Simulation summary

compound & space group & system & functional & remark & computed E$_{g}$^dir [eV] & experiment \\
\hline
Pb2V2O5(SeO3)2 & P-1 & on the r2SCAN structure & r2SCANh & - & 3.45 & - \\
green phase BaTm$_{2}$CuO$_{5}$ & - & - & HSE & 4f levels left out & 3.78 & - \\
pyrite iron disulphide & - & - & r2SCAN+rVV10 & - & 0.94 & - \\
alpha-manganese monosulfide & Fm$\bar{3}$m & using the r²SCAN-relaxed structure & PBE0 & - & 4.21 & - \\
NaInSe$_{2}$ & R$\bar{3}$m & using the r²SCAN-relaxed structure & G₀W₀@HSE06 & - & 2.61 & - \\
SrGa2O4 & P21/c & - & GGA-PBE & - & 3.08 & - \\
monoclinic WO3 & P21/c & - & HSEsol & - & 2.72 & smallest direct gap 3.5 eV (direct optical gap, photoelectrochemical) \\
lithium nickel phosphate & Pnma & - & PBE0 & - & 6.43 & optical gap 5.1 eV (powder, main absorption edge in diffuse reflectance) \\
LaVI$_{5}$O$_{16}$ & P2$_{1}$/c & - & PBE0 & - & 4.55 & - \\
Sr$_{2}$(VO)$_{3}$(SeO$_{3}$)$_{5}$ & Pnma & geometry: r2SCAN+U & CAM-B3LYP & - & 7.48 & - \\
defect chalcopyrite mercury indium selenide & - & structure from r2SCAN with the rVV10 vdW correction & DD-r2SCANH with spin-orbit coupling & - & 1.53 & band gap 1.58 eV (experimental column of Table 2) \\
layered perovskite distrontium titanate & - & - & GGA-PBE & - & 2.16 & - \\
Cs2SnP2Se6 & P21/c & - & HSE06+D3 & - & 2.76 & band gap 2.06 eV (monoclinic) \\
ferruccite (sodium fluoborate) & Cmcm & - & PBE+D3 & - & 8.22 & - \\
Ba$_{4}$Ga$_{4}$SnSe$_{12}$ & P$\bar{4}$2$_{1}$c & - & HSE06+D3 & - & 2.51 & band gap 2.16 eV (tetragonal) \\
dicalcium magnesium disilicate & P$\bar{4}$2$_{1}$m & - & B3LYP & - & 7.05 & - \\
CdCl2 & R-3m & on the r2SCAN+rVV10 structure & DD-RSH-CAM with spin-orbit coupling & - & 6.75 & band gap 6.4 eV (single crystal, near-normal-incidence reflectance) \\
monoclinic germanium monophosphide & - & - & HSE & it relaxed far from the starting structure & 2.12 & band gap 0.9 eV \\
chalcopyrite magnesium silicon diphosphide & I$\bar{4}$2d & using the r²SCAN-relaxed structure & HISS & - & 2.30 & band gap 2.03 eV (chalcopyrite, 298 K, pseudodirect, E perpendicular to c, photoconductivity) \\
Be3Mn4Si3O12S & P-43n & - & PBE+D3 & D3 may have made this false & 2.53 & - \\
NdFeO3 & Pnma & - & GGA-PBE & 4f levels left out & 0.64 & optical gap 2.06 eV (orthorhombic) \\
anglesite (lead sulphate) & Pnma & - & HSE & - & 5.86 & - \\
europium diselenide & I4/mcm & - & r2SCAN0 & - & 2.69 & - \\
Li$_{2}$SO$_{4}$·H$_{2}$O & P2$_{1}$ & using the r²SCAN-relaxed structure & G₀W₀@r2SCAN & - & 9.76 & - \\